First-principles data

CuTa4 (I4/m); HISS+SOC; V/N 17 Å^3/atom
Ti2AgLi3Cs4Te8 (C2), (001) plane strained biaxially by -1%; DFT (PBEsol); V/N 35 Å^3/atom
nitronium nitrate (dinitrogen pentoxide), at p = 2 GPa; r²SCAN+D3(BJ); V/N 11 Å^3/atom; vs experiment: N2O5 (P63/mmc) at ambient pressure: volume 11.89 Å³/atom (diffraction)
alpha-MoB2 (P6/mmm); SevenNet-0 (machine-learned potential); V/N 9 Å^3/atom; vs experiment: volume 8.27 Å³/atom (diffraction)
Ba2BiTaO6 (C2/m), +3% biaxial strain in the (010) plane; HSE06 hybrid DFT; V/N 16 Å^3/atom
In5AsSb4 (R3m); AM05; V/N 34 Å^3/atom
BaZnO2 (P3121), -0.8% biaxial strain in the (10-10) plane; rigid-ion Morse (force field); V/N 17 Å^3/atom; vs experiment: unstrained BaZnO2 (P3121): volume 17.00 Å³/atom (diffraction)
AlGaPd2Li4 (P-6m2); DFT (PBEsol); V/N 16 Å^3/atom
BaSr3Pd (I4mm); r2SCAN meta-GGA; V/N 48 Å^3/atom
Ca2PbBr6 (P-31m); DFT-LDA; V/N 31 Å^3/atom
HfCr3CN3 (P4/mmm); HSE06 hybrid DFT; V/N 10 Å^3/atom
Ga6N2P3As (Cm); r2SCAN meta-GGA; V/N 17 Å^3/atom